{"formula": "Ag₂F₅", "sg": "P1̄", "xc": "HSE06", "magnetization M [μB per atom]": 0.00}
{"formula": "wurtzite BP", "sg": "P6₃mc", "xc": "r²SCAN+rVV10", "heat of formation [eV/atom]": -0.48, "experiment": "BP (F-43m): formation enthalpy = -115 kJ/mol (give or take 0.024, from β-rhombohedral boron and white phosphorus, at 298 K, by fluorine combustion calorimetry)"}
{"formula": "Co₂P₂O₇", "sg": "P2₁/c", "xc": "PBEsol+DMFT at 600 K", "proportion of states on the magnetic ions at the poorer edge of the DMFT band gap, defined as 0 if the gap is absent or set by a broad band [%]": 83}
{"formula": "Mn₅Ir", "sg": "Cmmm", "case": "(100) surface", "xc": "r2SCAN", "work function [eV]": 4.18}